Simulation summary

Cs2FI (space group R-3m), (11-20) surface, 9.6 Å film; HSE06@PBE; calculated smallest direct gap 4.340 eV
AlN (space group Fm-3m), (001) surface, 10.1 Å film; r2SCAN meta-GGA; calculated smallest direct gap 3.830 eV; vs lab value: AlN (F-43m): smallest direct gap = 5.93 eV (film, spectroscopic ellipsometry)
GaAl2As3 (11-20) (space group P3m1, trigonal), d_slab = 4.0 Å; optB88-vdW; calculated smallest direct gap 2.055 eV
pyrite iron disulfide (001) (space group Pa-3, cubic), d_slab = 10.7 Å; DFT (PBE) (remark: doubtful); calculated smallest direct gap 0.666 eV
ZrSn2Se6 (space group C2/m), sheet, 2 layers; optB86b-vdW; calculated smallest direct gap 0.617 eV
Mg4Se3Te (010) (space group Cm, monoclinic), d_slab = 8.6 Å; HSE06+D3(BJ); calculated smallest direct gap 3.551 eV
wurtzite cadmium sulfide (11-20), d_slab = 8.4 Å; HSE06 hybrid DFT; calculated smallest direct gap 2.842 eV; vs lab value: bulk CdS (P63mc): band gap = 2.4 eV (bulk)
ZrSiC2 (space group P63mc, hexagonal); HSE06@PBE; calculated smallest direct gap 1.652 eV
KInTe2 (101) (space group I4/mcm, tetragonal), d_slab = 11.1 Å; HSE06 hybrid DFT; calculated smallest direct gap 2.102 eV
Al5InN6 (space group P31m), (10-10) surface, 4.8 Å film; HSE06@PBE; calculated smallest direct gap 2.827 eV
CuPt-ordered Ga2AsSb (11-20) (space group R3m, rhombohedral), d_slab = 10.6 Å; DFT-LDA; calculated smallest direct gap 0.381 eV; vs lab value: bulk GaAs0.5Sb0.5 (alloy, F-43m): band gap = 0.81 eV
Ge2Si (100) (space group Pmn21, orthorhombic), H-passivated thin film, t = 7.8 Å; rev-vdW-DF2; calculated smallest direct gap 1.208 eV
α-cristobalite silica (space group P41212, tetragonal); HSEsol; calculated smallest direct gap 7.565 eV; vs lab value: SiO2 (P42/mnm): optical gap = 8.75 eV (single crystal, 290 K, optical absorption threshold)
zirconium silicate, (110)-cut slab, approximately 9 Å thick, with Se on the outermost O sites; DFT (PBEsol); calculated smallest direct gap 1.708 eV
calcium nitride chloride (11-20) (space group P-3m1, trigonal), d_slab = 5.4 Å; HSE06@PBE; calculated smallest direct gap 1.321 eV
WMoTe4 (space group Pmmn, orthorhombic), two-dimensional (2D) nanosheet, 1-layer; GLLB-SC; calculated smallest direct gap 1.534 eV
2H-SnS2 (space group P-3m1), sheet, 2 layers; DFT-LDA; calculated smallest direct gap 1.622 eV; vs lab value: bulk SnS2 (P-3m1): smallest direct gap = 2.88 eV (optical measurement)
CdI2-type magnesium iodide, two-dimensional (2D) nanosheet, layer count 2; LDA+SOC; calculated smallest direct gap 3.294 eV
ZnGaPS (space group R3m, rhombohedral); HSE06@PBE; calculated smallest direct gap 2.784 eV
InAlN2 (010) (space group Pmc21, orthorhombic), d_slab = 17.4 Å; HSE06@PBE; calculated smallest direct gap 2.109 eV; vs lab value: Al0.5In0.5N (alloy, wurtzite, P63mc): optical gap = 2.56 eV (film, sputtered on sapphire, degenerate n-type 10^20-10^21 cm-3, Burstein-Moss shifted)
CaMgS2 (space group R-3m, rhombohedral); HSE06@PBE; calculated smallest direct gap 4.881 eV
W2MoS3Se3 (space group Cm); r2SCAN+rVV10; calculated smallest direct gap 1.522 eV
Al2AsSb (11-20) (space group R3m, rhombohedral), d_slab = 18.7 Å; DFT (PBEsol); calculated smallest direct gap 0.949 eV
zinc chloride (space group Pna21, orthorhombic); HSE06@PBE; calculated smallest direct gap 5.619 eV